When Y4NS3 [I4/mmm] is calculated with r2SCAN, the interband imaginary permittivity ε″ at 0.5 eV is 51, the interband imaginary permittivity ε″ at 0.75 eV is 24, the interband imaginary permittivity ε″ at 1 eV is 8.1, the interband imaginary permittivity ε″ at 1.25 eV is 4.1, the interband imaginary permittivity ε″ at 1.5 eV is 2.4 and the interband imaginary permittivity ε″ at 2 eV is 1.3. When CaLaAgF6 [P3] is calculated with r2SCAN, the F 2p PDOS per atom integrated over occupied states is 5.6 and the normalized first moment of the occupied F 2p projected density of states about the VBM is -3.29 eV. When Cu3Fe4(PO4)6 [P-1] is calculated with r²SCAN+U shifted to the HSE06 gap, the E_onset (direct absorption, α = 1/μm) is 3.70 eV, the computed absorption onset relative to the band gap is 0.17 eV, the E_onset (direct absorption, α = 10/μm) is 4.78 eV, the α_direct at λ = 589 nm is 0.00 per μm and the photovoltaic efficiency limit of a 0.5 μm film from direct optical transitions is 0.3 %. We ran r2SCAN on the magnesium rhodium gallium boride Mg2Rh5GaB2 [P4/mbm] and found that its G is 99.8 GPa, its Young's modulus (Y) is 257 GPa, its lateral contraction ratio ν is 0.29, its theoretical density is 8.58 g/cc, its hydrostatic bulk modulus is 199 GPa and its elastic anisotropy (universal index) is 0.12. When the potassium lithium iron oxide K2Li3FeO4 [P21/c] is calculated with r²SCAN+U, the B/G is 1.69, the longitudinal wave speed c_L is 6.19 km/s, the v_t is 3.56 km/s, the Debye velocity is 3.96 km/s, the characteristic Debye temperature Θ is 509 K and the κ_L,min is 1.4 W/mK. When Sc8RhPt2 [C2/m] is calculated with r2SCAN, the scandium 3d density of states at the Fermi energy per eV per scandium atom is 0.78, the platinum 5d density of states at the Fermi energy per eV per platinum atom is 0.12 and the rhodium 4d density of states at the Fermi energy per eV per rhodium atom is 0.14. We ran r2SCAN on the lanthanum rhodium antimonide LaRh5Sb2 [Immm] (remark: metallic, and in good metals electrons carry most of the heat) and found that its B/G is 2.96, its longitudinal wave speed c_L is 4.77 km/s, its v_t is 2.30 km/s, its Debye velocity is 2.59 km/s, its characteristic Debye temperature Θ is 290 K and its κ_L,min is 0.74 W/mK. When Pd4AgAl [P4/mmm] is calculated with r2SCAN, the Fermi-level density of states is 0.41 per eV per atom. We ran r²SCAN+rVV10 on C9H8O2S [P21] and found that its cell volume per atom is 10.0 Å^3/atom. Measurements on it find a volume of 10.95 Å³/atom (293 K, diffraction). When the barium copper oxide BaCuO2 [Cmcm] is calculated with r2SCAN, the electron mass parallel to the c-axis is 4.0 m0, the electron m* (∥ b) is 6.4 m0 and the m_e*[100] is 8.8 m0. When NiGa2TeO6 [C2/c] is calculated with r²SCAN+U, the E_hull is 57 meV atom⁻¹, the theoretical density is 5.91 g/cc and the formation energy E_f calculated with spin–orbit coupling (SOC) is -1.648 eV per atom. When the yttrium aluminum oxide YAlO3 [R-3c] is calculated with r2SCAN, the energy separation between the two highest valence bands is 0.33 eV.